First-principles data

At the GGA-PBEsol level, YLuSeS (space group R3m) shows a volume of 21.0 Å³/atom. At the the study of a defect (r2SCAN, against HSE06's band edges) level, interstitial H in CaTb2S4 (space group I-42d) shows a formation energy of interstitial H⁺ at the valence-band top of 0.22 eV and a defect's formation energy in mid-gap, under the growth that favours it of 1.75 eV. At the r²SCAN level, Pt6Ni2Si8H (space group P1) (treated as non-magnetic) shows a formation energy of -0.53 eV/atom. According to r2SCAN, averaged at 300 K, over all directions, Al5Cu2Li3S10 (space group P21) has a mean hole mass of 6.28 mₑ. According to r²SCAN, Pd8NiBi4Te6 (space group P3m1) has a calculated band gap of 0.00 eV. According to r²SCAN, GaAcO3 (space group R-3c) has a density of 9.30 g/cm³ and a cohesive energy of 5.94 eV/atom. At the r2SCAN+rVV10 level, CuK3S2 (space group R-3c) shows a mean surface energy of the equilibrium shape of 0.37 J/m², a share of the equilibrium shape on its main form of face of 54 %, a flatness of the equilibrium shape of 1, an elongation of the equilibrium shape of 1.39, a sphericity of the equilibrium shape of 0.92 and a formation energy of a 5 nm particle of -0.991 eV per atom. According to diffusion Monte Carlo on cohesion (with LDA's fixed nodes), GaBeAgTe3 (space group Cc) has a cohesive energy by diffusion Monte Carlo of 3.02 eV per atom. According to HSE, CrPO4 (space group Pnma) has a calculated least direct gap of 4.49 eV. According to HSE, Hf2SnO6 (space group Pbcn) has a calculated least direct gap of 5.70 eV, a calculated band gap with spin-orbit coupling of 5.70 eV, a density of 8.69 g/cm³ and an energy above competing phases of 26 meV/atom. At the r²SCAN level, the (001) surface of Nb2Pt3 (space group I4/mmm) shows a surface energy of 1.78 J/m2. At the r²SCAN level, the (100) Au5Ca6Sb surface (space group Immm) shows a work function of 2.99 eV. According to r2SCAN+rVV10, the (201) Be4HgTe5 surface (space group P-4m2) (remark: perhaps lowered by a distortion) has a surface energy of 0.50 J/m2. Measurements on SnMgN2 (alloy, Fm-3m) find a band gap of 2.3 eV. According to HSE, SnMgN2 (space group P-4m2) has a calculated least direct gap of 2.02 eV and a calculated band gap with spin-orbit coupling of 2.02 eV. At the r2SCANh level, a neutral vacancy on the O sublattice in Ta2Te2O11 (space group C2/c) (O-rich chemical potentials) shows a formation energy of 2.55 eV. At the r²SCAN level, Ba5Ge3 (space group P4/ncc) shows a formation energy of -0.65 eV/atom. As measured, AlSb (F-43m) has a band gap of 1.6 eV. At the HSE level, AlSb (space group F-43m) shows a calculated band gap of 1.78 eV. According to r2SCAN+rVV10, Na3BiO4 (space group P2/c) has a net magnetic moment of 0.00 μB/atom. At the r2SCAN+rVV10 level, the (01-11) Y2KSbTe2 surface (space group P-3m1) shows a surface energy of 0.62 J/m2. According to HSE, Ac2TiO5 (space group P21/c) has a calculated least direct gap of 5.00 eV and a calculated band gap with spin-orbit coupling of 4.87 eV. According to r²SCAN, AlVFe2 (space group R3m) has a shear modulus of 163 GPa and a Young's modulus of 397 GPa. At the r²SCAN level, InPdNiAc2 (space group Pmc21) shows a shear modulus of 22 GPa and a Young's modulus of 59 GPa. At the r2SCAN+rVV10 level, SnHgCu2Te2S2 (space group C2) shows a bulk modulus of 61 GPa. According to r2SCAN+rVV10, YSi3 (space group Cmcm) has a formation energy of -0.37 eV/atom.